Simulation summary

According to PBE, CuPt-ordered GaAs₀.₅Sb₀.₅ (lattice parameters set to Al₂AsSb values) (remark: without LO-TO splitting) has a top optical phonon of 245 cm⁻¹. According to PBEsol, GaN (-1% isotropic strain within the (0001) plane) (remark: without LO-TO splitting) has a top optical phonon of 686 cm⁻¹. Experiment gives unstrained GaN (P63mc) a highest zone-centre phonon of 692 cm⁻¹ (300 K, inelastic x-ray scattering).